Computed values

In experiments on ZrSiO4 (zircon, I41/amd), the thermal conductivity is 5.02 W/(m K) (ceramic, 298 K). Boltzmann equation in r2SCAN predicts that reidite (ZrSiO4) (I41/a) has a wave-like tunneling fraction of the lattice thermal conductivity at 300 K from the Boltzmann transport equation with r2SCAN of 2.03 %, a lattice thermal conductivity anisotropy ratio κ_max/κ_min at 300 K (BTE, r2SCAN) of 1.50, a r2SCAN BTE phonon thermal conductivity κph in the direction of poorest heat conduction at 300 K of 12.13 W/m-K, a mode-averaged phonon linewidth normalized by frequency at 300 K with the r2SCAN meta-GGA of 0.8 % and an average κL (r2SCAN, 300 K) of 16.21 W/m-K. When CdP2 (P43212) is measured, the thermal conductivity is 15 W/(m K) (single crystal, 300 K). Boltzmann equation in r2SCAN predicts that orthorhombic cadmium diphosphide has a wave-like tunneling fraction of the lattice thermal conductivity at 300 K from the Boltzmann transport equation with r2SCAN of 0.56 %, a lattice thermal conductivity anisotropy ratio κ_max/κ_min at 300 K (BTE, r2SCAN) of 1.15, a r2SCAN BTE phonon thermal conductivity κph in the direction of poorest heat conduction at 300 K of 8.75 W/m-K, a mean fractional phonon linewidth at T = 300 K from r²SCAN Boltzmann transport calculations of 1.06 % and a κl,avg (300 K, phonon BTE, r2SCAN) of 9.23 W/m-K. Boltzmann equation in r2SCAN+rVV10 gives PbPtSe3 (P21/m) a wave-like tunneling fraction of the lattice thermal conductivity at 300 K from the Boltzmann transport equation with r2SCAN of 1.80 % and a mean fractional phonon linewidth at T = 300 K from r²SCAN Boltzmann transport calculations of 0.96 %. As measured, Ga0.25In0.75As (alloy, F-43m) has a thermal conductivity of 0.08 W/(cm K) (polycrystal, 300 K). Boltzmann equation in r2SCAN+rVV10 predicts that luzonite-type As4GaIn3 (#215) has a wave-like tunneling fraction of the lattice thermal conductivity at 300 K from the Boltzmann transport equation with r2SCAN of 0.90 %, a lattice thermal conductivity anisotropy ratio κ_max/κ_min at 300 K (BTE, r2SCAN) of 1.00, a r2SCAN BTE phonon thermal conductivity κph in the direction of poorest heat conduction at 300 K of 18.07 W/m-K, a mean fractional phonon linewidth at T = 300 K from r²SCAN Boltzmann transport calculations of 1.00 % and a direction-averaged lattice thermal conductivity κL at 300 K from dispersion-corrected r2SCAN of 18.1 W/m-K. In experiments on Bi2SeS2 (Pnma), the thermal conductivity is 0.87 W/(m K) (polycrystal, 99% dense, 295 K, less the electrons' part, laser flash). Boltzmann equation in r2SCAN+rVV10 predicts that Bi2SeS2 (R-3m) has a wave-like tunneling fraction of the lattice thermal conductivity at 300 K from the Boltzmann transport equation with r2SCAN of 6.00 %, a lattice thermal conductivity anisotropy κ_max/κ_min at 300 K (dispersion-corrected r2SCAN) of 3.3, a r2SCAN BTE phonon thermal conductivity κph in the direction of poorest heat conduction at 300 K of 0.94 W/m-K, a mean relative phonon linewidth at 300 K (dispersion-corrected r2SCAN) of 3.5 % and a κl,avg (300 K, phonon BTE, r2SCAN) of 2.39 W/m-K. Boltzmann equation in r2SCAN gives AsCs2O6SbSr2 (#143) a wave-like tunneling fraction of the lattice thermal conductivity at 300 K from the Boltzmann transport equation with r2SCAN of 12.53 %, a lattice thermal conductivity anisotropy ratio κ_max/κ_min at 300 K (BTE, r2SCAN) of 2.86, a r2SCAN BTE phonon thermal conductivity κph in the direction of poorest heat conduction at 300 K of 0.59 W/m-K, a mean fractional phonon linewidth at T = 300 K from r²SCAN Boltzmann transport calculations of 3.12 % and an average κL (r2SCAN, 300 K) of 1.32 W/m-K. Boltzmann equation in r2SCAN predicts that yttrium copper zinc arsenide (YCuZnAs2) (#156) has a wave-like tunneling fraction of the lattice thermal conductivity at 300 K from the Boltzmann transport equation with r2SCAN of 4.78 %, a lattice thermal conductivity anisotropy ratio κ_max/κ_min at 300 K (BTE, r2SCAN) of 2.77, a r2SCAN BTE phonon thermal conductivity κph in the direction of poorest heat conduction at 300 K of 1.50 W/m-K, a mean fractional phonon linewidth at T = 300 K from r²SCAN Boltzmann transport calculations of 3.75 % and an average κL (r2SCAN, 300 K) of 3.26 W/m-K. Boltzmann equation in r2SCAN gives Mg2SnGeN4 (Pmn21) a wave-like tunneling fraction of the lattice thermal conductivity at 300 K from the Boltzmann transport equation with r2SCAN of 0.33 %, a lattice thermal conductivity anisotropy ratio κ_max/κ_min at 300 K (BTE, r2SCAN) of 1.39, a κ_lat along the lowest-conductivity axis (T = 300 K, r²SCAN) of 42.3 W/m-K, a mean fractional phonon linewidth at T = 300 K from r²SCAN Boltzmann transport calculations of 0.39 % and a κl,avg (300 K, phonon BTE, r2SCAN) of 52.07 W/m-K. Boltzmann equation in r2SCAN predicts that bismuth scandate (#161) has a wave-like tunneling fraction of the lattice thermal conductivity at 300 K from the Boltzmann transport equation with r2SCAN of 14.92 %, a lattice thermal conductivity anisotropy ratio κ_max/κ_min at 300 K (BTE, r2SCAN) of 1.07, a κ_lat along the lowest-conductivity axis (T = 300 K, r²SCAN) of 3.30 W/m-K, a mean fractional phonon linewidth at T = 300 K from r²SCAN Boltzmann transport calculations of 4.48 % and a κl,avg (300 K, phonon BTE, r2SCAN) of 3.36 W/m-K. Boltzmann equation in r2SCAN+rVV10 predicts that Cs4Zn2SnGeTe8 (P-1) has a wave-like tunneling fraction of the lattice thermal conductivity at 300 K from the Boltzmann transport equation with r2SCAN of 44.98 %, a lattice thermal conductivity anisotropy ratio κ_max/κ_min at 300 K (BTE, r2SCAN) of 1.56, a r2SCAN BTE phonon thermal conductivity κph in the direction of poorest heat conduction at 300 K of 0.20 W/m-K, a mean fractional phonon linewidth at T = 300 K from r²SCAN Boltzmann transport calculations of 5.64 % and a direction-averaged lattice thermal conductivity κL at 300 K from dispersion-corrected r2SCAN of 0.27 W/m-K. Boltzmann equation in r2SCAN predicts that manganese platinum oxide (MnPt3O8) (#26) has a wave-like tunneling fraction of the lattice thermal conductivity at 300 K from the Boltzmann transport equation with r2SCAN of 0.27 % and a mean fractional phonon linewidth at T = 300 K from r²SCAN Boltzmann transport calculations of 0.38 %. Boltzmann equation in r2SCAN predicts that GeRhTe (#61) has a wave-like tunneling fraction of the lattice thermal conductivity at 300 K from the Boltzmann transport equation with r2SCAN of 1.19 %, a lattice thermal conductivity anisotropy ratio κ_max/κ_min at 300 K (BTE, r2SCAN) of 1.51, a r2SCAN BTE phonon thermal conductivity κph in the direction of poorest heat conduction at 300 K of 9.19 W/m-K, a mean fractional phonon linewidth at T = 300 K from r²SCAN Boltzmann transport calculations of 0.31 % and a κl,avg (300 K, phonon BTE, r2SCAN) of 11.54 W/m-K. Boltzmann equation in r2SCAN predicts that pyrochlore La2Hf2O7 (Fd-3m) has a wave-like tunneling fraction of the lattice thermal conductivity at 300 K from the Boltzmann transport equation with r2SCAN of 19.81 %, a lattice thermal conductivity anisotropy ratio κ_max/κ_min at 300 K (BTE, r2SCAN) of 1.00, a r2SCAN BTE phonon thermal conductivity κph in the direction of poorest heat conduction at 300 K of 2.92 W/m-K, a mean fractional phonon linewidth at T = 300 K from r²SCAN Boltzmann transport calculations of 4.09 % and a κl,avg (300 K, phonon BTE, r2SCAN) of 2.92 W/m-K. Boltzmann equation in r2SCAN gives magnesium cobaltite (#62) a wave-like tunneling fraction of the lattice thermal conductivity at 300 K from the Boltzmann transport equation with r2SCAN of 4.56 %, a lattice thermal conductivity anisotropy ratio κ_max/κ_min at 300 K (BTE, r2SCAN) of 3.85, a r2SCAN BTE phonon thermal conductivity κph in the direction of poorest heat conduction at 300 K of 6.80 W/m-K, a mean fractional phonon linewidth at T = 300 K from r²SCAN Boltzmann transport calculations of 1.17 % and a κl,avg (300 K, phonon BTE, r2SCAN) of 14.21 W/m-K. Boltzmann equation in r2SCAN+rVV10 predicts that Cu2HgSeSiTe3 (#8) has a wave-like tunneling fraction of the lattice thermal conductivity at 300 K from the Boltzmann transport equation with r2SCAN of 4.93 %, a lattice thermal conductivity anisotropy ratio κ_max/κ_min at 300 K (BTE, r2SCAN) of 1.23, a r2SCAN BTE phonon thermal conductivity κph in the direction of poorest heat conduction at 300 K of 1.49 W/m-K, a mean fractional phonon linewidth at T = 300 K from r²SCAN Boltzmann transport calculations of 3.09 % and a direction-averaged lattice thermal conductivity κL at 300 K from dispersion-corrected r2SCAN of 1.7 W/m-K. Boltzmann equation in r2SCAN predicts that RbBaYWO6 (P42/mmc) has a wave-like tunneling fraction of the lattice thermal conductivity at 300 K from the Boltzmann transport equation with r2SCAN of 8.95 %, a lattice thermal conductivity anisotropy ratio κ_max/κ_min at 300 K (BTE, r2SCAN) of 1.01, a r2SCAN BTE phonon thermal conductivity κph in the direction of poorest heat conduction at 300 K of 4.09 W/m-K, a mean fractional phonon linewidth at T = 300 K from r²SCAN Boltzmann transport calculations of 1.96 % and a κl,avg (300 K, phonon BTE, r2SCAN) of 4.10 W/m-K. Experiment gives CrSi2 (P6222) a thermal conductivity of 10.9 W/(m K) (300 K). Boltzmann equation in r2SCAN predicts that C40 chromium disilicide has a wave-like tunneling fraction of the lattice thermal conductivity at 300 K from the Boltzmann transport equation with r2SCAN of 0.97 %, a lattice thermal conductivity anisotropy ratio κ_max/κ_min at 300 K (BTE, r2SCAN) of 1.36, a r2SCAN BTE phonon thermal conductivity κph in the direction of poorest heat conduction at 300 K of 25.29 W/m-K, a mean fractional phonon linewidth at T = 300 K from r²SCAN Boltzmann transport calculations of 0.33 % and an average κL (r2SCAN, 300 K) of 28.3 W/m-K. Boltzmann equation in r2SCAN+rVV10 gives Ge4SSe3 (#2) a wave-like tunneling fraction of the lattice thermal conductivity at 300 K from the Boltzmann transport equation with r2SCAN of 3.00 %, a lattice thermal conductivity anisotropy ratio κ_max/κ_min at 300 K (BTE, r2SCAN) of 4.68, a r2SCAN BTE phonon thermal conductivity κph in the direction of poorest heat conduction at 300 K of 1.51 W/m-K, a mean fractional phonon linewidth at T = 300 K from r²SCAN Boltzmann transport calculations of 1.00 % and a direction-averaged lattice thermal conductivity κL at 300 K from dispersion-corrected r2SCAN of 4 W/m-K. Boltzmann equation in r2SCAN gives 9R-barium metasilicate a wave-like tunneling fraction of the lattice thermal conductivity at 300 K from the Boltzmann transport equation with r2SCAN of 15.12 %, a lattice thermal conductivity anisotropy ratio κ_max/κ_min at 300 K (BTE, r2SCAN) of 1.76, a r2SCAN BTE phonon thermal conductivity κph in the direction of poorest heat conduction at 300 K of 3.33 W/m-K, a mean fractional phonon linewidth at T = 300 K from r²SCAN Boltzmann transport calculations of 5.30 %, a κl,avg (300 K, phonon BTE, r2SCAN) of 4.18 W/m-K and an isotropically averaged lattice contribution to the thermal conductivity for a crystallite size of 20 nm at 300 K (DFT, r2SCAN) of 2.3 W/m-K. Boltzmann equation in r2SCAN gives Cu2S2Se2SnZn (#42) a wave-like tunneling fraction of the lattice thermal conductivity at 300 K from the Boltzmann transport equation with r2SCAN of 1.64 %, a lattice thermal conductivity anisotropy ratio κ_max/κ_min at 300 K (BTE, r2SCAN) of 1.32, a r2SCAN BTE phonon thermal conductivity κph in the direction of poorest heat conduction at 300 K of 6.22 W/m-K, a mean fractional phonon linewidth at T = 300 K from r²SCAN Boltzmann transport calculations of 2.41 % and an average κL (r2SCAN, 300 K) of 7.2 W/m-K. Boltzmann equation in r2SCAN gives GeO6TeZn (#150) a wave-like tunneling fraction of the lattice thermal conductivity at 300 K from the Boltzmann transport equation with r2SCAN of 8.49 %, a lattice thermal conductivity anisotropy ratio κ_max/κ_min at 300 K (BTE, r2SCAN) of 1.19, a κ_lat along the lowest-conductivity axis (T = 300 K, r²SCAN) of 6.50 W/m-K, a mean fractional phonon linewidth at T = 300 K from r²SCAN Boltzmann transport calculations of 1.53 % and a κl,avg (300 K, phonon BTE, r2SCAN) of 6.89 W/m-K. Boltzmann equation in r2SCAN gives cesium tin phosphide (Cs5SnP3) (#14) a wave-like tunneling fraction of the lattice thermal conductivity at 300 K from the Boltzmann transport equation with r2SCAN of 46.00 %, a lattice thermal conductivity anisotropy ratio κ_max/κ_min at 300 K (BTE, r2SCAN) of 1.08, a r2SCAN BTE phonon thermal conductivity κph in the direction of poorest heat conduction at 300 K of 0.27 W/m-K, a mean fractional phonon linewidth at T = 300 K from r²SCAN Boltzmann transport calculations of 4.80 % and an average κL (r2SCAN, 300 K) of 0.28 W/m-K. Boltzmann equation in r2SCAN gives magnesium zinc oxide (MgZn2O3) (#36) a wave-like tunneling fraction of the lattice thermal conductivity at 300 K from the Boltzmann transport equation with r2SCAN of 0.77 %, a lattice thermal conductivity anisotropy ratio κ_max/κ_min at 300 K (BTE, r2SCAN) of 1.25, a r2SCAN BTE phonon thermal conductivity κph in the direction of poorest heat conduction at 300 K of 23.91 W/m-K, a mean fractional phonon linewidth at T = 300 K from r²SCAN Boltzmann transport calculations of 0.95 %, a κl,avg (300 K, phonon BTE, r2SCAN) of 26.33 W/m-K and an isotropically averaged lattice contribution to the thermal conductivity for a crystallite size of 20 nm at 300 K (DFT, r2SCAN) of 6 W/m-K. Boltzmann equation in r2SCAN gives SrO3 (Aea2) a wave-like tunneling fraction of the lattice thermal conductivity at 300 K from the Boltzmann transport equation with r2SCAN of 11.37 %, a lattice thermal conductivity anisotropy ratio κ_max/κ_min at 300 K (BTE, r2SCAN) of 1.20, a r2SCAN BTE phonon thermal conductivity κph in the direction of poorest heat conduction at 300 K of 2.20 W/m-K, a mean fractional phonon linewidth at T = 300 K from r²SCAN Boltzmann transport calculations of 7.72 % and an average κL (r2SCAN, 300 K) of 2.45 W/m-K.